- CaO: PBEsol Poisson's ratio (Hill average) 0.219, longitudinal speed of sound in a polycrystal 8.069 km/s, transverse speed of sound in a polycrystal 4.840 km/s, elastic Debye temperature 667.6 K; vs measured: Poisson's ratio = 0.21 (lime), longitudinal speed of sound = 8.211 km/s (rock salt, single crystal, 298 K, Hill average from single-crystal constants, ultrasonic pulse), transverse speed of sound = 4.92 km/s (rock salt, 298 K, Hill average of single-crystal constants, ultrasonic pulse), Debye temperature = 654 K (lime, polycrystal, 298 K, from elastic constants, 98% dense)
- β-SiC, at 2 GPa: PBEsol Poisson's ratio (Hill average) 0.177, longitudinal speed of sound in a polycrystal 12.17 km/s, transverse speed of sound in a polycrystal 7.622 km/s, elastic Debye temperature 1151 K; vs measured: SiC (3C, F-43m) at ambient pressure: Debye temperature = 1200 K (quoted as acoustic-phonon Debye temperature, approximate); SiC (cubic, F-43m) at ambient pressure: longitudinal speed of sound = 11.2 km/s; SiC (phase not stated) at ambient pressure: transverse speed of sound = 7750 m/s, or 7.75 km/s (ceramic, ultrasonic pulse-echo); SiC (β, F-43m) at ambient pressure: Poisson's ratio = 0.17
- B1 HfC: PET-OMAD-S (machine-learned potential) Poisson's ratio (Hill average) 0.215, longitudinal speed of sound in a polycrystal 5.841 km/s, transverse speed of sound in a polycrystal 3.520 km/s, elastic Debye temperature 502.7 K; vs measured: Poisson's ratio = 0.17 (rock salt), Debye temperature = 461 K (NaCl type, 298 K, diffraction, X-ray Debye-Waller factors)
- B2 IrAl: PBEsol Poisson's ratio (Hill average) 0.324, longitudinal speed of sound in a polycrystal 5.284 km/s, transverse speed of sound in a polycrystal 2.696 km/s, elastic Debye temperature 379.2 K
- cubic AuAlGa (space group #216), 1 + 1 superlattice: PBEsol Poisson's ratio (Hill average) 0.375, longitudinal speed of sound in a polycrystal 3.998 km/s, transverse speed of sound in a polycrystal 1.785 km/s, elastic Debye temperature 228.0 K
- rock-salt ScS: PBEsol Poisson's ratio (Hill average) 0.277, longitudinal speed of sound in a polycrystal 7.092 km/s, transverse speed of sound in a polycrystal 3.937 km/s, elastic Debye temperature 506.8 K
- rock-salt RbCl (space group #225): LDA Poisson's ratio (Hill average) 0.306, longitudinal speed of sound in a polycrystal 3.359 km/s, transverse speed of sound in a polycrystal 1.776 km/s, elastic Debye temperature 185.5 K; vs measured: Poisson's ratio = 0.295 (rock salt, 298 K, Hill average of single-crystal elastic constants, ultrasonic pulse), longitudinal speed of sound = 3.07 km/s (rock salt, 300 K, Hill average of single-crystal elastic constants, ultrasonic pulse), transverse speed of sound = 1.62 km/s (B1, polycrystal), Debye temperature = 168 K (rocksalt, calorimetric, low-temperature limit)
- cubic NaLi2Sb (space group #225): PBEsol Poisson's ratio (Hill average) 0.181, longitudinal speed of sound in a polycrystal 4.343 km/s, transverse speed of sound in a polycrystal 2.709 km/s, elastic Debye temperature 330.6 K
- cubic SrF2 (space group #225): PBEsol Poisson's ratio (Hill average) 0.295, longitudinal speed of sound in a polycrystal 5.223 km/s, transverse speed of sound in a polycrystal 2.817 km/s, elastic Debye temperature 372.3 K; vs measured: Poisson's ratio = 0.287 (300 K, Hill average of single-crystal elastic constants), longitudinal speed of sound = 5.228 km/s (260 K, Hill average of single-crystal elastic constants), transverse speed of sound = 2.845 km/s (300 K, Hill average of single-crystal elastic constants), Debye temperature = 374.7 K (fluorite, 298 K, from elastic constants, Hill average of single-crystal constants, ultrasonic pulse)
- rock-salt ScAs (space group #225): PBEsol Poisson's ratio (Hill average) 0.242, longitudinal speed of sound in a polycrystal 5.830 km/s, transverse speed of sound in a polycrystal 3.401 km/s, elastic Debye temperature 414.6 K
- CsCl-type TiRe: PBEsol Poisson's ratio (Hill average) 0.342, longitudinal speed of sound in a polycrystal 5.263 km/s, transverse speed of sound in a polycrystal 2.578 km/s, elastic Debye temperature 352.4 K
- fluorite-type SrCl2 (space group #225): LDA Poisson's ratio (Hill average) 0.333, longitudinal speed of sound in a polycrystal 4.463 km/s, transverse speed of sound in a polycrystal 2.232 km/s, elastic Debye temperature 250.5 K; vs measured: Poisson's ratio = 0.313 (fluorite, single crystal, 300 K, isotropic Hill average from single-crystal elastic constants, ultrasonic pulse), longitudinal speed of sound = 4.122 km/s (fluorite), transverse speed of sound = 2.173 km/s (fluorite, single crystal, 298 K, isotropic Hill average from single-crystal elastic constants, Brillouin scattering), Debye temperature = 238.4 K (fluorite, 300 K, from elastic constants, Hill average from single-crystal constants)
- rock-salt AgCl (space group Fm-3m): PBEsol Poisson's ratio (Hill average) 0.435, longitudinal speed of sound in a polycrystal 3.390 km/s, transverse speed of sound in a polycrystal 1.151 km/s, elastic Debye temperature 143.2 K; vs measured: Poisson's ratio = 0.415 (rock salt, 293 K, Hill average of single-crystal constants, ultrasonic pulse), longitudinal speed of sound = 3.132 km/s (rock salt, 293 K, Hill average of single-crystal constants, ultrasonic pulse), transverse speed of sound = 1.194 km/s (rock salt, 295 K, Hill average of single-crystal elastic constants, ultrasonic pulse), Debye temperature = 180 K (calorimetric, fit at T near theta/2)
- cubic BaSnO3, at 10 GPa: PBEsol Poisson's ratio (Hill average) 0.260, longitudinal speed of sound in a polycrystal 6.800 km/s, transverse speed of sound in a polycrystal 3.873 km/s, elastic Debye temperature 541.2 K; vs measured: BaSnO3 (Pm-3m) at ambient pressure: Debye temperature = 522 K (ceramic, from elastic constants, 95% dense, ultrasonic pulse-echo); BaSnO3 (cubic, Pm-3m) at ambient pressure: Poisson's ratio = 0.22 (ceramic), longitudinal speed of sound = 6150 m/s, or 6.15 km/s (single crystal, 298 K), transverse speed of sound = 3333 m/s (single crystal, 298 K)
- C15 LuRh2: PBEsol Poisson's ratio (Hill average) 0.310, longitudinal speed of sound in a polycrystal 4.803 km/s, transverse speed of sound in a polycrystal 2.521 km/s, elastic Debye temperature 328.4 K
- zinc-blende CuBr, at 0.5 GPa: PBEsol Poisson's ratio (Hill average) 0.399, longitudinal speed of sound in a polycrystal 3.669 km/s, transverse speed of sound in a polycrystal 1.504 km/s, elastic Debye temperature 181.9 K; vs measured: CuBr (F-43m) at ambient pressure: longitudinal speed of sound = 3.33 km/s (single crystal, low temperature, resonant Brillouin scattering), Debye temperature = 161 K (single crystal, calorimetric, adiabatic calorimetry from 5 K)
- MgCu2-type BaPt2: PBEsol Poisson's ratio (Hill average) 0.325, longitudinal speed of sound in a polycrystal 3.663 km/s, transverse speed of sound in a polycrystal 1.865 km/s, elastic Debye temperature 227.4 K
- orthorhombic MoAg2 (space group #71): PBEsol Poisson's ratio (Hill average) 0.390, longitudinal speed of sound in a polycrystal 4.524 km/s, transverse speed of sound in a polycrystal 1.919 km/s, elastic Debye temperature 255.9 K
- c-BAs: PBEsol Poisson's ratio (Hill average) 0.151, longitudinal speed of sound in a polycrystal 7.731 km/s, transverse speed of sound in a polycrystal 4.955 km/s, elastic Debye temperature 678.0 K; vs measured: Poisson's ratio = 0.22 (cubic), Debye temperature = 800 K (zincblende)
- antifluorite K2S, at 6 GPa: PBEsol Poisson's ratio (Hill average) 0.412, longitudinal speed of sound in a polycrystal 4.958 km/s, transverse speed of sound in a polycrystal 1.914 km/s, elastic Debye temperature 215.6 K
- half-Heusler TiNiSn: PBEsol Poisson's ratio (Hill average) 0.273, longitudinal speed of sound in a polycrystal 5.657 km/s, transverse speed of sound in a polycrystal 3.160 km/s, elastic Debye temperature 408.6 K; vs measured: Poisson's ratio = 0.271 (half-Heusler, polycrystal, hot-pressed), Debye temperature = 417 K (calorimetric, low-temperature specific heat)
- rock-salt RbBr: LDA Poisson's ratio (Hill average) 0.308, longitudinal speed of sound in a polycrystal 2.819 km/s, transverse speed of sound in a polycrystal 1.485 km/s, elastic Debye temperature 148.4 K; vs measured: Poisson's ratio = 0.29 (polycrystal, 298 K), longitudinal speed of sound = 2.585 km/s (rock salt, single crystal, 295 K, Hill average of single-crystal constants, ultrasonic pulse), transverse speed of sound = 1.4 km/s (at 298 K), Debye temperature = 131 K (calorimetric, limit T to 0 K)
- antifluorite Mg2Sn (space group Fm-3m): PBEsol Poisson's ratio (Hill average) 0.231, longitudinal speed of sound in a polycrystal 4.768 km/s, transverse speed of sound in a polycrystal 2.820 km/s, elastic Debye temperature 315.8 K; vs measured: Debye temperature = 240 K (300 K)
- rock-salt BaSe (space group Fm-3m), at 4 GPa: PBEsol Poisson's ratio (Hill average) 0.304, longitudinal speed of sound in a polycrystal 4.097 km/s, transverse speed of sound in a polycrystal 2.173 km/s, elastic Debye temperature 226.7 K
- ZnSe: PBEsol Poisson's ratio (Hill average) 0.309, longitudinal speed of sound in a polycrystal 4.402 km/s, transverse speed of sound in a polycrystal 2.313 km/s, elastic Debye temperature 273.5 K; vs measured: Poisson's ratio = 0.28 (zinc blende), longitudinal speed of sound = 4.27 km/s (298 K), transverse speed of sound = 2.46 km/s, Debye temperature = 276 K
- cubic Na2O (space group #225): PBE Poisson's ratio (Hill average) 0.226, longitudinal speed of sound in a polycrystal 6.044 km/s, transverse speed of sound in a polycrystal 3.597 km/s, elastic Debye temperature 485.3 K
- wurtzite BP, +1.6% biaxial strain in the (11-20) plane: PBEsol Poisson's ratio (Hill average) 0.115, longitudinal speed of sound in a polycrystal 11.13 km/s, transverse speed of sound in a polycrystal 7.344 km/s, elastic Debye temperature 1049 K; vs measured: unstrained BP (F-43m): Poisson's ratio = 0.19, Debye temperature = 950 K (calorimetric, T→0 limit from published cryogenic heat capacities)
- KH (space group Fm-3m): PBEsol Poisson's ratio (Hill average) 0.199, longitudinal speed of sound in a polycrystal 4.427 km/s, transverse speed of sound in a polycrystal 2.713 km/s, elastic Debye temperature 318.2 K
- B20 TcSi: PBEsol Poisson's ratio (Hill average) 0.301, longitudinal speed of sound in a polycrystal 7.106 km/s, transverse speed of sound in a polycrystal 3.794 km/s, elastic Debye temperature 533.7 K
- tetragonal GaAl2BN4 (space group #121), +0.8% biaxial strain in the (100) plane: PBEsol Poisson's ratio (Hill average) 0.232, longitudinal speed of sound in a polycrystal 9.976 km/s, transverse speed of sound in a polycrystal 5.892 km/s, elastic Debye temperature 919.6 K
- cubic ordered In0.25Al0.75P (space group #215): PBEsol Poisson's ratio (Hill average) 0.282, Vickers hardness (empirical estimate) 6.270 GPa, longitudinal speed of sound in a polycrystal 6.672 km/s, transverse speed of sound in a polycrystal 3.674 km/s, elastic Debye temperature 437.9 K
- Pd (space group Fm-3m): PBEsol Poisson's ratio (Hill average) 0.384, longitudinal speed of sound in a polycrystal 4.750 km/s, transverse speed of sound in a polycrystal 2.061 km/s, elastic Debye temperature 284.0 K; vs measured: Poisson's ratio = 0.393 (polycrystal, 291 K, pure, cast), longitudinal speed of sound = 4.57 km/s (ultrasonic), transverse speed of sound = 1900 m/s (fcc), Debye temperature = 274 K (bulk value)